Computed values

formula; symmetry; case; functional; calculated energy gap [eV]; measured
ordered Hg0.25Zn0.75S; P3m1; +2% biaxial strain in the (10-10) plane; DFT (LDA); 0.52; -
Hg6ZnSeTe6; R3m; +1% uniaxial strain along [0001]; DFT (PBEsol); 0.00; -
ZnGeN2; Ima2; -; revPBE+D3(BJ); 0.00; ZnGeN2 (Pna21): band gap = 3.2 eV (powder, diffuse reflectance at room temperature)
paraelectric LiNbO3; R-3c; at 1.5 GPa; DFT (PBEsol); 2.58; LiNbO3 (trigonal, R3c) at ambient pressure: band gap = 4.0 eV
YScAl2O6; P-3m1; on the lattice of YLuAl2O6; DFT (r2SCAN); 4.34; -
VTiCN; R3m; +1.2% uniaxial strain along [0001]; DFT (r2SCAN); 0.00; -
ScAlO3; R3c; -; DFT (PBE); 4.74; -
BiRuFe2O6; R3; -; MS2; 0.00; -
Nb3MoCo8; P-4m2; at 12 GPa; DFT (PBEsol); 0.00; -
CsTlF3; Fm-3m; -; HSE06@PBE; 2.75; -
Sn3PtS6Se2; Cm; -; r2SCAN+D3(BJ); 0.90; -
MnWAl2; P4/mmm; on the lattice of MnFeAl2; DFT (PBEsol); 0.00; -
Ba2PbGeF12; C2/m; -; HSE06@PBE; 5.66; -
C40 CrSi2; -; -; hybrid DFT (HSE06); 1.40; band gap = 0.35 eV (C40 hexagonal, indirect)
Zn4Se3Te; Cm; -; DFT (r2SCAN); 1.31; -
w-BN; P6_3mc; -1% uniaxial strain along [11-20]; non-SCC DFTB (tight binding); 8.79; unstrained BN (hexagonal, P63/mmc): band gap = 5.95 eV (single crystal, direct, estimated from experiment)
NbSi2C3; P3m1; -; RPBE; 0.00; -
argutite (GeO2); -; -0.8% uniaxial strain along [100]; GW (G0W0 from PBEsol); 3.70; unstrained GeO2 (rutile, P42/mnm): band gap = 4.68 eV (10 K, optical absorption)
CaMg2Bi2; P-3m1; -1% uniaxial strain along [1-100]; GW (G0W0 from PBEsol); 1.09; -
2H-WSe2; -; +2% uniaxial strain along [1-100], other dimensions held; GFN1-xTB (tight binding); 1.37; unstrained WSe2 (layer-type, P63/mmc): band gap = 1.2 eV
ordered Ge0.25Si0.75O2; Immm; -1.5% uniaxial strain along [010]; r2SCAN+D3(BJ); 4.74; -
YLuO3; R32; +2% biaxial strain in the (11-20) plane; HSE06@PBE; 6.04; -
MoNi; R-3m; -; DFT (PBEsol); 0.00; -
ordered Hf0.2Zr0.8SSe; P3m1; on the lattice of HfTi4S5Se5; DFT (PBE); 0.00; -
Ga5AlN6; Cm; +1.6% biaxial strain in the (010) plane; HSE06@PBE; 3.07; -
zinc-blende AlP; F-43m; -; PBE+D3; 1.58; band gap = 2.5 eV (sphalerite, 298 K)
Ba2H3NO6; P-62m; -; PBE+D3; 2.51; -
MoSeS; P-3m1; +1.6% biaxial strain in the (0001) plane, other dimensions held; GLLB-SC; 0.49; MoSeS (P3m1): optical gap = 1.78 eV (film, 1 layer, 0 K, photoluminescence of the neutral exciton)
ordered Ba0.5Sr0.5Ga4; C2/m; -1% uniaxial strain along [100]; DFT (PBE); 0.00; -
Mg3CdZn2O6; P3m1; -; HSE06@PBE; 3.25; -
cuprite-type Ag2O; -; -0.8% biaxial strain in the (001) plane; DFT (LDA); 0.00; unstrained Ag2O (Pn-3m): band gap = 1.35 eV (approximate)
YGaN2; Pmc2_1; -; HSE06@PBE; 2.30; -